Benchmark for Al2(B3O7)(OH) (Pnma)

Volume: calculated: DFT (r2SCAN) 12.5 Å³/atom | experiment: 12.45 Å³/atom (293 K, diffraction)